Computed values

WTi3Si8 (C2), O_i (q = 0), 36-site supercell by PW91+U => DOS within ~0.4 eV of EF 0.364 states/eV per atom
ZnSn2O3 (P21/m), isolated sheet, thickness 1 layer by PBE+D3(BJ) => ΔHf -1.16 eV per atom
ZnPb3 (Pm-3m) by PBEsol (remark: doubtful: the cell and its end members may not have kept one structure) => ΔE_mix vs. Fm-3m Pb and Fm-3m Zn 146.9 meV per atom
chalcopyrite SnBeP2 by PET-MAD-S 1.6 (machine-learned potential) => G_VRH 48.74 GPa, VRH-averaged elastic modulus E 119.8 GPa, elastic stiffness constant C11 120.2 GPa, elastic stiffness constant C12 49.78 GPa, elastic stiffness constant C13 51.49 GPa, elastic stiffness constant C33 118.7 GPa
Si3GeSn2 (P3m1) by r2SCAN+SOC (remark: doubtful) => DOS within ~0.4 eV of EF 0.197 states/eV per atom
HfPtSi2 (Pmc21), neutral Si vacancy (next to 4 Hf, 2 Pt and 4 Si), 32-atom cell, from the pure elements by PBEsol (remark: doubtful: it relaxed to a cell whose proportions differ from the given one's by over 8%) => energy of formation 2.29 eV
Ti2ZrPb3O9 (Pmm2), N_O (site 2 of 6), N doping level: 11.1% by PBEsol => cell length a 3.941 Å, cell parameter along the b axis 12.05 Å, lattice constant c 4.215 Å, average distance from the impurity site to the 2 nearest atoms 2.134 Å, volume change per atom 0.292 %
scandium(III) telluride (Sc2Te3) (R-3m), isolated sheet, N = 3 layers by LDA => ionization potential 5.23 eV
lithium niobate-type zinc metagermanate, (11-20) face, film 7.5 angstroms in thickness by PBEsol+D3 => CBM depth below vacuum 5.66 eV
magnesium germanium nitride (MgGeN2) (P3m1), (11-20) face, film 9.6 angstroms in thickness by PBEsol => surface formation energy 1.18 J/m²
Nb2CIn MAX phase (P63/mmc), Mo_Nb, substitution level 1/16 by r2SCAN => DOS within ~0.4 eV of EF 0.435 states/eV per atom
SnGeSiN4 (Pm), Ga_Sn (site 1 of 2), substitution level 1/4 by PBE => substitution energy E_sub -0.55 eV
cesium chromium trichloride (CsCrCl3) (C2/m), (100) face, film 18.6 angstroms in thickness by r2SCAN (remark: not the ground state) => highest spin magnetic moment among all atomic sites 3.751 μB
CuNi3 (Pm-3m) by EAM (force field) => mean atomic volume 11.3 Å³ per atom
SnCu2Ag (Pmn21), (100) face, film 8.9 angstroms in thickness by PBEsol => surface formation energy 0.93 J/m²
ordered Zr0.25Ti0.75N (Cmmm), B_i (q = 0), 32-site supercell by r2SCAN => DOS within ~0.4 eV of EF 0.364 states/eV per atom
AlB3N4 (Pm), Ge_Al, substitution level 1/4 by LDA (remark: doubtful: it includes the strain energy of another functional's geometry) => substitution energy E_sub 4.12 eV
tetragonal lanthanum dicarbide (I4/mmm), (001) face, film 9.8 angstroms in thickness by LDA => DOS within ~0.2 eV of EF 0.363 states/eV per atom
ordered Sc0.6In0.4N (I4/mmm), (110) face, film 4.5 angstroms in thickness by PBEsol => CBM depth below vacuum 2.93 eV
GaCd3Pt2 (Pn-3m) by PET-OMAD-S (machine-learned potential) => G_VRH 11.46 GPa, VRH-averaged elastic modulus E 33.10 GPa, highest zone-center phonon frequency of the computed cell 178.5 1/cm, Poisson's ratio (Hill) 0.445, longitudinal acoustic velocity (polycrystalline average) 3.256 km s⁻¹, transverse wave speed cT in a polycrystalline solid 1.028 km s⁻¹
BaMgSi (P4/nmm), (100) surface, 9.2 Å film by r2SCAN => ionization potential 2.48 eV
cubic strontium fluoride, (311) face, film 10.6 angstroms in thickness by HSE06@PBE => CBM depth below vacuum 1.33 eV
ordered Hf0.5Zr0.5GeS (P4mm) by WC (remark: doubtful: it includes the strain energy of another functional's geometry) => ΔHf -1.30 eV per atom
ordered W0.5Mo0.5Te2 (Pm) by LDA (remark: doubtful: it includes the strain energy of another functional's geometry) => ΔHf -0.20 eV per atom
AuCsIBr2 (Fmmm) by PBE => mean atomic volume 39.9 Å³ per atom
ordered MgSn0.5Si0.5N2 (I-4), Mg_i (q = 0), 32-site supercell by LDA => calculated max. energy gap near EF 1.268 eV, calculated E_LUMO − E_HOMO 0.688 eV
NiSi2 (Fm-3m), neutral N interstitial, 24-atom cell, Si-rich by PBE => energy of formation 1.74 eV
gallium nitride (GaN), Al_Ga, substitution level 1/18 by LAK (remark: doubtful: it includes the strain energy of another functional's geometry) => substitution energy E_sub -1.81 eV
NiAs-type SnIr, (10-10) face, film 13.8 angstroms in thickness by PBEsol => calculated bandgap 0.00 eV
MnFeCo2 (P4mm) by PBEsol (remark: doubtful) => cell length a 2.427 Å, lattice constant c 6.959 Å, crystal density 9.265 g/cm³, mean nearest-neighbour distance 2.427 Å, shortest interatomic distance 2.427 Å
ordered Ga0.25Al0.75N (P-43m), V_Al (q = 0), 32-site supercell by PBEsol => calculated max. energy gap near EF 2.462 eV, calculated E_LUMO − E_HOMO 0.494 eV [experimental value: Ga0.25Al0.75N (alloy, P63mc): band gap = 5.2 eV (film, doped, 295 K, photoluminescence)]
SnTiS2TeSe, isolated sheet by HSEsol => calculated bandgap 0.00 eV